Simulation summary

Q: What does LDA give for copper cobalt tin sulfide (Cu₂CoSnS₄) in Fmm2, #42?
A: The calculated E_gap is 0.0 eV.

Measurements on unstrained W0.5Mo0.5S2 (alloy, P63/mmc) find a band gap of 1.4 eV (photoluminescence at ambient conditions).
Task: estimate the PBE0@PBE result for ordered W₀.₅Mo₀.₅S₂ in P6̄m2, #187 (+2.4% [112̄0] uniaxial strain, lateral dimensions fixed).
Answer: calculated E_gap 1.9 eV

Task: estimate the PW91 result for beta-Ge3N4 in P63/m (-1.2% biaxial strain in the (0001) plane).
Answer: calculated E_gap 2.2 eV

Measurements on BaTiO3 (P4mm) find a band gap of 3.55 eV (polycrystal, optical band gap).
Task: estimate the GW (G0W0@PBE) result for BaTiO3 in Amm2.
Answer: calculated E_gap 4.0 eV

Experiment gives CdS (phase not stated) a band gap of 2.4 eV (bulk macrocrystals).
Q: What does revPBE+D3(BJ) give for rock-salt CdS in Fm-3m?
A: The calculated E_gap is 0.4 eV.

Q: What does PBEsol give for rock-salt lithium hydride (uniaxial [111] strain of -0.8%)?
A: The calculated E_gap is 2.7 eV.

Task: estimate the HSE06 result for CdPbS₂ in P3m1, #156.
Answer: calculated E_gap 1.8 eV

Q: What does GW (G0W0@PBEsol) give for ordered Sn₀.₅Ge₀.₅S₀.₅Se₀.₅ in P2₁/m, #11 ((001) in-plane biaxial strain of -1.5%)?
A: The calculated E_gap is 0.5 eV.

Experiment gives unstrained RuGe (B20 cubic, P213) a band gap of 0.15 eV (ceramic, electrical resistivity).
Q: What does PBEsol give for B20 RuGe ((001) in-plane biaxial strain of +1.5%) (remark: doubtful: the gap is so narrow that the bands may be crossed or inverted)?
A: The calculated E_gap is 0.0 eV.

Q: What does PW91 give for ordered Ba₀.₅Ca₀.₅Hf₀.₅Ti₀.₅O₃ in I4̄, #82 ((001) in-plane biaxial strain of -1.5%)?
A: The calculated E_gap is 3.0 eV.

Q: What does HSE06 give for ReMo₂TaS₈ in Pmm2, #25 ((010) in-plane biaxial strain of -1.5%)?
A: The calculated E_gap is 1.3 eV.

Task: estimate the MS2 result for AlIn₂Sb₃ in I4̄m2, #119.
Answer: calculated E_gap 0.7 eV

Measurements on unstrained SiO2 (quartz, P3121) find a band gap of 9.0 eV (approximate).
Task: estimate the HSE06@PBE result for silica (SiO₂) in Ima2, #46 (+2.25% (100) biaxial strain, out-of-plane dimension fixed).
Answer: calculated E_gap 7.4 eV

Task: estimate the LDA (VWN) result for Pb4SnS4Te in R3m (remark: doubtful: the gap is so narrow that the bands may be crossed or inverted).
Answer: calculated E_gap 0.1 eV

Task: estimate the revPBE+D3(BJ) result for a sheet of In2GaAlSe6 (+3% biaxial strain in its plane).
Answer: calculated E_gap 1.2 eV

Task: estimate the PBE result for ordered Sc₀.₅Al₀.₅N in R3̄m, #166.
Answer: calculated E_gap 0.8 eV